DFT results

1. OsSeI (P21/c): hybrid DFT (HSE06) calculated E_g^dir 0.55 eV
2. Cs2RbAs7 (P1, #1): hybrid DFT (HSE06) calculated E_g^dir 1.80 eV
3. InGaSnCl6 (Pna21): HSEsol calculated E_g^dir 4.20 eV, calculated band gap including spin-orbit coupling 4.15 eV, mass density 2.78 g/cc, signed distance to the hull of all other phases (positive above) 30 meV/atom
4. strontium hydride chloride (P4/nmm, #129): hybrid DFT (HSE06) calculated E_g^dir 5.05 eV
5. Tl2Cu2ZrTe4 (P42/nnm, #134), non-spin-polarized: DFT (r2SCAN) calculated E_g^dir 0.89 eV
6. KBe2H5 (C2/c, #15): hybrid DFT (HSE06) calculated E_g^dir 6.59 eV, mass density 1.16 g/cc, signed distance to the hull of all other phases (positive above) -5 meV/atom
7. MnTcBr6 (P312, #149): r2SCAN+U calculated E_g^dir 1.45 eV
8. Li2MgSnSe4 (Pmn21, #31): hybrid DFT (HSE06) calculated E_g^dir 2.64 eV [measured: band gap = 2.62 eV (orthorhombic diamond-like, powder, 300 K, UV-vis-NIR diffuse reflectance)]
9. In2AlIrS6 (R3, #146): r2SCANh calculated E_g^dir 2.36 eV, calculated band gap including spin-orbit coupling 2.21 eV, mass density 5.51 g/cc, signed distance to the hull of all other phases (positive above) 45 meV/atom
10. magnesium indium selenide (C2/m, #12): DFT (r2SCAN) calculated E_g^dir 1.79 eV
11. Hg3O (P3121, #152): r2SCAN+rVV10 calculated E_g^dir 0.99 eV
12. RbTaCl6 (C2/c): HSEsol calculated E_g^dir 3.98 eV, calculated band gap including spin-orbit coupling 3.92 eV, mass density 3.55 g/cc, signed distance to the hull of all other phases (positive above) -68 meV/atom
13. Tl3SbS4 (I-43m, #217): hybrid DFT (HSE06) calculated E_g^dir 2.22 eV
14. Li2MnTeO6 (R-3): DFT-PBEsol calculated E_g^dir 1.83 eV
15. stannic sulfide (Fd-3m, #227): hybrid DFT (HSE06) calculated E_g^dir 2.20 eV [measured: SnS2 (P-3m1): smallest direct gap = 2.88 eV (optical measurement)]
16. Cs3YF6 (I4/mmm, #139): hybrid DFT (HSE06) calculated E_g^dir 7.32 eV
17. gallium orthotantalate (Cmmm, #65): hybrid DFT (HSE06) calculated E_g^dir 3.63 eV
18. Li4SiS4 (Pnma): hybrid DFT (HSE06) calculated E_g^dir 4.44 eV
19. Mn7ThO12 (P1): DFT (r2SCAN) calculated E_g^dir 0.64 eV
20. Rb2TiSe3 (Cmcm): HSEsol calculated E_g^dir 1.66 eV, mass density 4.03 g/cc, signed distance to the hull of all other phases (positive above) -42 meV/atom
21. bismuth(III) azide (P-1, #2): hybrid DFT (HSE06) calculated E_g^dir 3.06 eV
22. Cs4BSe2I3 (P2/m, #10): hybrid DFT (HSE06) calculated E_g^dir 4.17 eV
23. LuAgSe2 (P-421m, #113): hybrid DFT (HSE06) calculated E_g^dir 1.87 eV
24. Li4Pt5O12 (P-1): DFT (r2SCAN) calculated E_g^dir 1.26 eV